Simulation summary

DFT-r2SCAN predicts that Fe2Ni [Cmcm] has an atomic volume of 12 Å³ per atom.

DFT-r2SCAN predicts that MnHg2In4Sn2 [P2/m] has a magnetic moment per atom of 0.0 Bohr magnetons per atom.

DFT-r2SCAN gives Ba2MoO5 [Pna21] a max. k_t² of 18.7 %, a largest d33 over all crystal orientations of 27.7 pC/N, a maximum longitudinal piezoelectric constant e33 of 2.67 C m⁻², a largest transverse piezoelectric stress coefficient e31,f of a film clamped in plane of 1.16 C m⁻², a highest longitudinal piezoelectric g constant of 78.4 mV m/N and a highest thin-film figure of merit for energy harvesting (e31,f²/ε) of 5.1 GPa.

r²SCANh gives SiC [P63/mmc] an atomic volume of 11 Å³ per atom. As measured, SiC (27-layer polytype, R3m) has a volume of 10.34 Å³/atom (diffraction).

DFT-r2SCAN predicts that CrRh3O6 [Pc] has a bulk elastic modulus of 248 GPa.

HSE06, on the structure from r²SCAN+U, of the electrons alone, at long wavelengths predicts that CuNb2O6 [P2_1/c] has an index of refraction (n) of 2.263 and a birefringence of 0.175.

DFT-r2SCAN gives ZnAs2 [C222_1] a computed band gap of 1.1 eV. Experiment gives ZnAs2 (P21/c) a band gap of 0.9 eV (298 K).

a fit to the RPA's screening (on r²SCAN's bands) gives Pb2LaAl3O8 [Pn-3m] an inverse screening radius of 1.28 Å⁻¹.

DFT-r2SCAN predicts that K3As7 [Cmc21] has an atomic volume of 35 Å³ per atom.

r²SCAN+rVV10 gives MgHg4Se5 [I-4m2] a shear modulus of elasticity of 13 GPa and an elastic modulus (E) of 36 GPa.

DFT-PBEsol gives GeAsTe3 [P21/m] an electron-phonon resistivity at 300 K of 90 micro-ohm cm.

r²SCAN+rVV10 predicts that Zr2P4O13S [C2] has a calculated density of 3.06 g/cm3, an energy relative to the most stable decomposition products of 126 meV per atom and a cohesive energy Ec of 5.92 eV/atom.

DFT-r2SCAN predicts that KLaSn3Se5 [R3m] has a magnetic moment per atom of 0.0 Bohr magnetons per atom.

DFT-r2SCAN gives ZrSi2O6 [C2/c] a computed band gap of 5.6 eV.

r²SCAN+U predicts that Ni3O4 [Cmmm] has a magnetic moment per atom of 0.0 Bohr magnetons per atom.

DFT (r²SCAN) gives Pb2CoTeO6 [P2_1/c] (start: r²SCAN) a band gap of the r2SCAN starting point for G0W0 of 1.67 eV.

r²SCAN, with independent particles gives W5Cu2Al13 [I4/m] an imaginary part of the film's refractive index at 365 nm of 2.90 and a film RI at 365 nm of 4.17.

r²SCAN's bands fitted to HSE06's (with spin-orbit coupling) predicts that SrPb4Se5 [I4/m] (temperature: 600, bands: hse06, doping: 19) has an Eg used (HSE06+SOC, < 0 for band overlap) of 1.02 eV.

DFT-r2SCAN gives Zr8Ta3SbO26 [P1] a bulk elastic modulus of 167 GPa.

r²SCAN+rVV10 predicts that KSnSb [P63mc] has a shear modulus of elasticity of 16 GPa and an elastic modulus (E) of 40 GPa.

DFT-HSE06 gives PdGe2O6 [P-31m] an atomic volume of 10 Å³ per atom.

DFT-r2SCAN predicts that Ti4C3 [C2/m] has a bulk elastic modulus of 198 GPa.

DFT-r2SCAN predicts that BaSrScGaO5 [C2] has a high-frequency dielectric constant ε∞ (r2SCAN) of 3.80.

DFT-r2SCAN gives YMg2Si2 [P4/mmm] an atomic volume of 20 Å³ per atom.